DFT results

Task: estimate the r²SCAN result for Rb4SiSe4 [P42/nmc].
Answer: r²SCAN energy gap without spin-orbit interaction 2.69 eV

Task: estimate the r²SCAN result for ScCrMnC2 [C2/m].
Answer: (ρλ)_max (worst transport axis) 94.0 ×10⁻¹⁶ Ω m²

Q: What does r²SCAN give for TiFeRuRh [F-43m]?
A: The Ti 3d PDOS per atom integrated over occupied states is 2.8, the EF-referenced center of mass of the occupied Ti 3d partial DOS is -2.77 eV, the Fe 3d PDOS per atom integrated over occupied states is 6.4, the EF-referenced center of mass of the occupied Fe 3d partial DOS is -4.06 eV, the Ru 4d PDOS per atom integrated over occupied states is 7.5 and the EF-referenced center of mass of the occupied Ru 4d partial DOS is -2.72 eV.

Task: estimate the r²SCAN result for Hf2RuIr [P4/mmm].
Answer: closest Hf–Ir contact distance 2.81 Å and closest Hf–Ru contact distance 2.81 Å

Q: What does r²SCAN give for TaCrPt2 [P4/mmm]?
A: The small-sphere absorption in water over the 400–700 nm range is 9.5 μm²/μm³ and the small-sphere absorption in water over the 700–1350 nm range is 4.9 μm²/μm³.

Q: What does r²SCAN give for Pb2O3 [R-3]?
A: The conduction-band effective mass parallel to the ab plane is 2.2 m_e and the electron effective mass me* along the c direction is 0.59 m_e.

Task: estimate the r²SCAN result for BaCu2Ge [Pmmn].
Answer: modulus of the copper nuclear quadrupole coupling e²Qq/h 42.7 MHz, highest NQR transition frequency for Cu 21.4 MHz, principal EFG component Vzz at the Ge site 1.94 ×10²¹ V/m², quadrupole asymmetry parameter for germanium 0.16, modulus of the germanium nuclear quadrupole coupling e²Qq/h 9.20 MHz and highest NQR transition frequency for Ge 1.53 MHz

Task: estimate the r2SCAN+U result for LiSrCeCl6 [P-31c].
Answer: E_hull 51 meV/atom and calculated density 2.89 g/cm^3

Q: What does r²SCAN give for cubic double perovskite Sr2CdWO6?
A: The VB1–VB2 splitting is 0.00 eV.

Q: What does r²SCAN give for VCoPt [Cmcm]?
A: The (ρλ)_max (worst transport axis) is 37.7 ×10⁻¹⁶ Ω m².

Task: estimate the r²SCAN result for IrGaB [Cmcm].
Answer: ΔEf -0.3 eV/atom

Task: estimate the HSE06 result for DyMn2O5 [Pbam] (remark: 4f moments left out).
Answer: maximum absolute local magnetic moment on Mn (atomic-sphere integration) 3.27 Bohr magnetons
As measured, it has an ordered moment of 1.88 μB (orthorhombic Pbam (weakly distorted to Pm), LT commensurate magnetic phase, for Mn, 2 K, single crystal neutron diffraction).

Q: What does r²SCAN give for SrAu4Cd2 [I4/mmm]?
A: The unscreened intraband plasma energy is 5.42 eV, the smallest principal Drude plasma energy ħω_p is 5.17 eV, the plasmonic FOM (−Re ε/Im ε) at 633 nm is 0.45, the solar absorptance of an opaque sample is 33 %, the luminous transmittance of a 10 nm thick film is 22 % and the spectral extent of optical hyperbolicity is 0.00 eV.

Q: What does r2SCAN+rVV10 give for In7AlSb8 [F-43m]?
A: The In 5s PDOS per atom integrated over occupied states is 1.1, the occupied In 5s band center relative to the valence band maximum is -5.95 eV, the In 5p PDOS per atom integrated over occupied states is 1.9, the Al 3p PDOS per atom integrated over occupied states is 1.9, the Sb 5s PDOS per atom integrated over occupied states is 1.5 and the occupied Sb 5s band center relative to the valence band maximum is -9.37 eV.

Task: estimate the r²SCAN result for Sc2RuAl3 [P63/mmc].
Answer: Sc 3d PDOS per atom integrated over occupied states 1.8, EF-referenced center of mass of the occupied Sc 3d partial DOS -1.71 eV, Ru 4d PDOS per atom integrated over occupied states 7.6, EF-referenced center of mass of the occupied Ru 4d partial DOS -2.20 eV, Al 3p PDOS per atom integrated over occupied states 2.4 and EF-referenced center of mass of the occupied Al 3p partial DOS -3.11 eV

Task: estimate the r²SCAN result for SrNi4P3 [P4/mmm].
Answer: shear modulus 43.0 GPa, tensile modulus 114 GPa, Poisson's ratio 0.33, calculated density 5.76 g/cm^3, bulk modulus (K) 108 GPa and universal elastic anisotropy (AU) 0.37